Simulation summary

When CsRbSnF6 [P3m1] is calculated with DFT-PBE (remark: doubtful), the hole mass (harmonic mean over directions) is 8.281 m_e.
When Sb substituting for Sn in SnPtS2Se2 [P3m1] (1 in 4) is calculated with DFT-PBE (remark: doubtful: the moment doesn't fit the electron count, so bands are partly filled on this k-mesh), the net spin moment of the cell is 0.555 μB and the largest spin moment on one atom is 0.069 μB.
We ran LDA+SOC on a two-dimensional structure of orthorhombic ordered SnS0.5Se0.5 [Pmc2_1] (3 layers) (remark: doubtful) and found that its ionization potential is 4.67 eV.
When the (100) surface of orthorhombic NiGe [Pnma] (10.6 Å film) is calculated with DFT-PBEsol, the mean distance to the nearest neighbour is 2.343 Å, the distance between the film's outermost nuclei is 9.897 Å and the shortest distance between two atoms is 2.307 Å.
We ran MACE-MPA-0 (machine-learned potential) on the (001) surface of Ru2Pt [Immm] (16.5 Å film) and found that its surface energy is 3.15 J/m².
When a (11-20) slab of InGaAlAs3 (about 8 Å thick (on the ordered crystal's own axes), with N for the outermost As) is calculated with PBE+D3, the electron affinity is 4.08 eV.
Measurements on AlN (P63mc) find a volume of 10.43 Å³/atom (diffraction). When zinc-blende aluminum nitride is calculated with DFT-r2SCAN, the volume is 10.4 Å³ per atom.
When orthorhombic RuB2 (ruthenium diboride) [Pmmn] is calculated with optB88-vdW, the density of states within about 0.4 eV of the Fermi level is 0.240 states/eV per atom.
When the neutral W vacancy (next to 6 Se) in hexagonal WSSe [P-6m2] (24-atom cell) is calculated with PBE+D3(BJ) (remark: doubtful), the net spin moment of the cell is 0.110 μB and the largest spin moment on one atom is 0.010 μB.
We ran DFT-PBEsol on the (11-20) facet of rhombohedral Li4Ag2InBi [R3m] (7.0 Å film) and found that its surface energy is 0.69 J/m².
When a N-on-O substitution in orthorhombic Cs2O (cesium oxide) [Pnnm] (1 in 8) is calculated with DFT-PBEsol, the lattice constant a is 6.297 Å, the lattice constant b is 7.183 Å, the lattice constant c is 4.226 Å, the mean distance from the doped site to its 4 nearest neighbours is 2.850 Å and the change in volume per atom is 0.616 %.
When Si4Ge3C [P-43m] is calculated with DFT-PBEsol, the density of states within about 0.4 eV of the Fermi level is 0.106 states/eV per atom and the energy of mixing from SiC and SiGe in the F-43m structure is 257.5 meV/atom.